Compound & Symmetry & System & Method & Remark & Result & lab value \\
\hline
Pb7HgSe7Te & P3m1, #156 & - & DFT-PBEsol & - & density of states N(E) averaged over approximately E_F ± 0.4 eV 0.144 states/eV per atom & - \\
NiPt & P2/m, #10 & uniaxially strained by +2% along [001] & vdW-DF2 & - & density of states N(E) averaged over approximately E_F ± 0.4 eV 1.504 states/eV per atom; near-E_F spin polarization -33.99 %; maximum local spin moment 0.666 μB & unstrained Ni0.5Pt0.5 (alloy, Fm-3m): ordered moment 0.28 μB (for Ni, magnetic diffuse neutron scattering) \\
NbV3Co4Si4 & Pm, #6 & - & WC & - & density of states N(E) averaged over approximately E_F ± 0.4 eV 0.706 states/eV per atom & - \\
Gd2Mn2O7 & C2/m, #12 & uniaxially strained by -2.4% along [100] & DFT-r2SCAN & - & density of states N(E) averaged over approximately E_F ± 0.4 eV 0.215 states/eV per atom; near-E_F spin polarization 100 %; maximum local spin moment 6.779 μB; strain energy 3.299 meV atom⁻¹; uniaxial tensile stress (negative in compression) -2.904 GPa & - \\
V6CoSi7 & P4/mmm, #123 & - & DFT-r2SCAN & - & density of states N(E) averaged over approximately E_F ± 0.4 eV 0.701 states/eV per atom & - \\
C6H12AgN2O8 & P-1, #2 & under an applied pressure of 4 GPa & r2SCAN+D3(BJ) & doubtful: the average over energy may be far from the value at the Fermi level itself, and can even change the other way & density of states N(E) averaged over approximately E_F ± 0.4 eV 0.096 states/eV per atom & - \\
Fe5Pt4Ni4 & I4/m, #87 & - & DFT-PBEsol & - & density of states N(E) averaged over approximately E_F ± 0.4 eV 1.080 states/eV per atom; near-E_F spin polarization -41.92 %; maximum local spin moment 2.766 μB & - \\
FeNi9Zn2 & P4/mmm & at 7.5 GPa & MGGAC & - & density of states N(E) averaged over approximately E_F ± 0.4 eV 0.638 states/eV per atom; near-E_F spin polarization -48.99 %; maximum local spin moment 3.154 μB & - \\